Simulation summary

| compound | space group | case | theory | result | measured |
|---|---|---|---|---|---|
| orthorhombic BaF₂ | - | (001) surface, 16.0 Å film | HSE03 | computed min. direct gap 7.329 eV | bulk BaF2 (Fm-3m): smallest direct gap 11.0 eV (far-UV reflectance) |
| L10 NiFe | P4/mmm, tetragonal | (101) surface, 8.2 Å film | DFT (PBE) | E_vac − EF 4.87 eV | - |
| KH2P | P21/m | - | DFT (PBE) | computed band gap Eg 2.13 eV | - |
| ordered AlP₀.₂₅As₀.₇₅ | Cm, monoclinic | - | DFT (PBE) | minimum distance between any two atoms 2.393 Å | - |